{"formula": "rhombohedral VMn3Li2O8", "sg": "R-3m", "xc": "PBEsol", "volume [Å³ per atom]": 9.5}
{"formula": "rhombohedral ordered CdS0.5Se0.5", "sg": "R-3m", "xc": "PBEsol", "formation energy [eV per atom]": -0.49}
{"formula": "In5AlP5As", "sg": "P3m1", "case": "+2.4% uniaxial strain along [1-100]", "xc": "r2SCAN", "computed smallest direct gap [eV]": 0.796}
{"formula": "Sn3SSe5", "case": "2D sheet, isotropic in-plane strain of +1%", "xc": "revPBE", "remark": "doubtful", "ionization energy [eV]": 5.91}
{"formula": "trigonal Si5C3Ge2", "sg": "P3m1", "xc": "PBEsol", "volume [Å³ per atom]": 13.6}
{"formula": "orthorhombic MgSiP2", "sg": "Pna2_1", "xc": "PBEsol", "formation energy [eV per atom]": -0.41}
{"formula": "trigonal ordered Sc0.5Al0.5N", "sg": "P-3m1", "case": "biaxially strained by +0.75% in the (0001) plane", "xc": "PET-OMAD-S (machine-learned potential)", "energy relative to the unstrained cell [meV/atom]": 1.820, "mean in-plane stress, positive in tension [GPa]": 3.962}
{"formula": "HfTaTi2O8", "sg": "Pmmm", "xc": "PBEsol", "volume [Å³ per atom]": 11.3}
{"formula": "WMoSe4", "sg": "P-6m2", "case": "+2% biaxial strain in the (0001) plane", "xc": "GW (G0W0@PBE)", "remark": "doubtful: the step to a band edge, which was taken from another method's bands, may not hold here", "computed band gap [eV]": 0.86, "experiment": "Mo0.5W0.5Se2 (monolayer, P63/mmc): optical gap 1.57 eV (monolayer, 300 K, photoluminescence)"}
{"formula": "rhombohedral Ni2PdCo2", "sg": "R-3m", "xc": "r2SCAN", "remark": "doubtful: it includes the strain energy of another functional's geometry", "formation energy [eV per atom]": 0.09}
{"formula": "HfSnO4", "sg": "Cmmm", "xc": "r2SCAN", "remark": "doubtful: it includes the strain energy of another functional's geometry", "formation energy [eV per atom]": -2.89}
{"formula": "ZrSe", "sg": "P63/mmc", "case": "on the lattice of ZrTe", "xc": "r2SCAN", "mean distance to the nearest neighbour [Å]": 2.931, "mean distance from the Se site to its 6 nearest neighbours [Å]": 2.931}